kesterite-type SnZnCu$_{2}$S$_{4}$, +4.5% uniaxial deformation along [100], cell otherwise fixed
functional: DFT-PBE
E$_{strained}$ − E$_{unstrained}$: 10.84 meV/atom
uniaxial stress (+ tensile, − compressive): 3.827 GPa

ZnHg2STe2 [P3m1]
functional: r²SCANh
remark: doubtful: the run may have ended in a false, metastable or unconverged electronic or spin state
computed energy gap: 0.26 eV

MoSeTe [P$\bar{6}$m2], -2% (0001) biaxial strain
functional: rev-vdW-DF2
remark: doubtful
E$_{strained}$ − E$_{unstrained}$: 10.96 meV/atom

GaInBi$_{2}$O$_{6}$ [P$\bar{3}$m1]
functional: MACE-MPA-0 (machine-learned potential)
volume: 15.3 Å3/atom

In6TeSSe4, sheet, +3.2% uniaxial strain in its plane, at right angles to a shortest lattice vector
functional: HSE06@PBE
computed minimum direct energy gap: 1.923 eV

WSb [P6$_{3}$/mmc], constrained to the CrSb lattice
functional: DFT-PBE
DOS within ~0.2 eV of E$_{F}$: 1.144 states/eV per atom

InSc$_{2}$N$_{3}$ [P$\bar{3}$m1], shear strain of +3.6% between the [0001] and [1$\bar{1}$00] directions
functional: DFT-PBEsol
computed minimum direct energy gap: 0.979 eV

SnBiAu$_{2}$ [P$\bar{6}$m2]
functional: WC
computed energy gap: 0.00 eV

AsSbSeTe$_{2}$, free-standing 2D crystal, +3% in-plane biaxial strain
functional: MACE-MPA-0 (machine-learned potential)
lowest ω$_{opt}$(Γ) (< 0 if imaginary): 41.72 cm^-1

GaN, +1% uniaxial deformation along [0001]
functional: HSE06@PBE
computed energy gap: 3.11 eV
observed: unstrained GaN (hexagonal, P63mc): band gap 3.4 eV

CoRh [P3m1]
functional: SevenNet-l3i5 (machine-learned potential)
elastic stiffness c44: 69.02 GPa

MgCaS$_{2}$ [R$\bar{3}$m]
functional: DFT-PBE
ε(0): 14.1

B2 HfCo
functional: DFT-PBEsol
remark: not the ground state; doubtful
DOS within ~0.2 eV of E$_{F}$: 1.002 states/eV per atom
max. atomic spin moment m$_{s}$: 0.718 Bohr magnetons

Mo$_{2}$NiAg$_{2}$O$_{8}$ [P$\bar{1}$]
functional: PBE+U
cell parameter a: 6.002 angstrom
b: 6.047 angstrom
unit-cell edge length c: 6.050 angstrom

AgNa$_{3}$S$_{2}$ [Ibam]
functional: DFT-PBEsol
hole effective mass (harmonic mean over directions): 1.243 m₀

Co$_{4}$RuSi$_{10}$ [I4/mmm], +2% (001) biaxial strain
functional: DFT-PBE
volume: 13.4 Å3/atom

GaInPAs [P3m1], +1.5% uniaxial deformation along [0001]
functional: DFT-PBEsol
⟨ε$_{⊥}$⟩: -0.290 %

wurtzite InP, shear strain of +2.25% between the [11$\bar{2}$0] and [1$\bar{1}$00] directions
functional: B3PW91
computed energy gap: 1.42 eV
observed: InP (P63mc): band gap 1.42 eV (nanostructure, 300 K, photoluminescence)

Al$_{2}$GaIn$_{3}$N$_{6}$ [P3m1]
functional: DFT-PBEsol
volume: 13.1 Å3/atom

Co$_{8}$Si$_{3}$Ge [Pm], spin-paired calculation
functional: DFT (LDA)
remark: doubtful: it includes the strain energy of another functional's geometry
ΔE vs. the FM-initialized calculation: -2.99 meV per Co atom

HgTe [P3$_{2}$21]
functional: PBE+D3(BJ)
volume: 30.2 Å3/atom
observed: HgTe (F-43m): volume 33.85 Å³/atom (diffraction)

orthorhombic FeB$_{4}$, +3% (010) biaxial strain
functional: DFT (r2SCAN)
DOS within ~0.2 eV of E$_{F}$: 0.297 states/eV per atom

Ga4Al2P3As3 [P3m1], -0.5% uniaxial strain along [11-20]
functional: DFT (LDA)
effective mass of electrons: 0.11 m₀

TiZrO$_{4}$ [Pmmm]
functional: PET-MAD-S 1.6 (machine-learned potential)
volume: 11.7 Å3/atom

TiNbN$_{2}$ [P4/mmm], +1% (100) biaxial strain
functional: DFT-PBEsol
volume: 10.1 Å3/atom

Cd$_{3}$Pd [Pm$\bar{3}$m], constrained to the ZrCd$_{3}$ lattice
functional: PET-MAD-S 1.6 (machine-learned potential)
Voigt–Reuss–Hill shear modulus: 11.88 GPa
VRH-averaged elastic modulus E: 32.95 GPa
elastic stiffness c11: 64.42 GPa
elastic stiffness c12: 40.78 GPa
elastic stiffness c44: 11.91 GPa
ν$_{VRH}$: 0.387

Sn$_{2}$CaSrO$_{6}$ [Fm$\bar{3}$m], under 7.5 GPa
functional: DFT-PBEsol
effective mass of electrons: 0.24 m₀

rock-salt NbC
functional: SevenNet-l3i5 (machine-learned potential)
aggregate compressional wave velocity V$_{P}$: 8.258 km s⁻¹
transverse sound velocity v$_{t}$ of the polycrystalline aggregate: 4.681 km s⁻¹
θ$_{D}$ from the mean sound velocity: 687.9 K
observed: Debye temperature 790 K (calorimetric, T³ term of the low-temperature heat capacity)

InHf$_{2}$C MAX phase [P6$_{3}$/mmc]
functional: optB88-vdW
DOS within ~0.2 eV of E$_{F}$: 0.242 states/eV per atom

Ta$_{2}$CN [Pmmm]
functional: SCAN
DOS within ~0.4 eV of E$_{F}$: 0.350 states/eV per atom

Zr$_{2}$SSe$_{3}$ [P$\bar{3}$m1], ordered P$\bar{3}$m1 structure with 25% unlike-atom pairs
functional: rev-vdW-DF2
volume: 24.6 Å3/atom

GaBN$_{2}$ [P3m1], -0.8% (0001) biaxial strain
functional: MACE-MPA-0 (machine-learned potential)
E$_{strained}$ − E$_{unstrained}$: 1.647 meV/atom
average in-plane normal stress (+ tensile, − compressive): -3.884 GPa